ordered ZnMnAs0.5Sb0.5 (#99)
functional: DFT (PBEsol)
mean atomic volume: 15 A^3/atom

Cs3TaO8 (#121)
functional: PET-OMat-S (machine-learned potential)
mean atomic volume: 20 A^3/atom

AlB3P4 (P-43m)
functional: DFT-LDA
mean atomic volume: 13 A^3/atom

In3As2Sb (#156), -1.5% uniaxial strain along [11-20]
functional: PET-OMat-S (machine-learned potential)
mean atomic volume: 32 A^3/atom

Fe2CoNi (#51), +1% biaxial strain in the (010) plane
functional: DFT (PBEsol)
mean atomic volume: 11 A^3/atom

MgCo3O4 (#38)
functional: MACE-MPA-0 (machine-learned potential)
remark: not the ground state
mean atomic volume: 13 A^3/atom

AgNiPBr (R3m), at 4.5 GPa
functional: DFT (PBE)
mean atomic volume: 18 A^3/atom

BaH2Cu3V2O10 (C2/m), -1% biaxial strain in the (010) plane
functional: DFT (PBEsol)
mean atomic volume: 11 A^3/atom
observed: unstrained BaH2Cu3V2O10 (C2/m): volume 11.64 Å³/atom (diffraction)

CeRhIn5 (#123), -3.6% biaxial strain in the (001) plane
functional: MACE-MPA-0 (machine-learned potential)
mean atomic volume: 23 A^3/atom

Pb2TiSnO6 (Pmm2)
functional: DFT (PBE)
mean atomic volume: 14 A^3/atom

SrFeNO2 (#123), at 2.5 GPa
functional: SevenNet-l3i5 (machine-learned potential)
mean atomic volume: 12 A^3/atom

Mg7Li (#187), -1.5% biaxial strain in the (0001) plane
functional: PBE+D4
mean atomic volume: 22 A^3/atom

NaScHf2O6 (#121)
functional: CHGNet 0.3.0 (machine-learned potential)
mean atomic volume: 13 A^3/atom

MgAgZn2 (#225)
functional: DFT (PBE)
mean atomic volume: 16 A^3/atom

PbAl2HfO6 (#123)
functional: SCAN
mean atomic volume: 10 A^3/atom

HfW2VN2 (#99), at 2 GPa
functional: PET-OMat-S (machine-learned potential)
mean atomic volume: 12 A^3/atom